Computed values

Crystal; Space group; System; Method; Result; lab value
Hf2Ge; I4/mcm; +1.5% biaxial (001) strain at constant perpendicular cell length; PBE+SOC; density of states within about 0.2 eV of the Fermi level 0.410 states/eV per atom; -
InB2P3; I-4m2; -; DFT-PBEsol; lowest optical phonon at the zone centre (negative if imaginary) 83.17 cm⁻¹; -
delta-TiH2; Fm-3m; -4.5% biaxial strain in the (001) plane; DFT (r2SCAN); volume 7.0 Å³ per atom; unstrained TiH2 (Fm-3m): volume 7.25 Å³/atom (diffraction)
HfTiCN; P3m1; -; DFT-PBEsol; "resistivity times mean free path, ρλ (mean over directions) 12.19 10⁻¹⁶ Ω m²; resistivity times mean free path, ρλ (in the basal plane) 18.71 10⁻¹⁶ Ω m²; resistivity times mean free path, ρλ (along c) 7.177 10⁻¹⁶ Ω m²; Poisson's ratio (Hill average) 0.251; longitudinal speed of sound in a polycrystal 6.904 km/s; transverse speed of sound in a polycrystal 3.979 km/s"; HfTiCN (alloy, Fm-3m): Poisson's ratio 0.21 (sound velocity)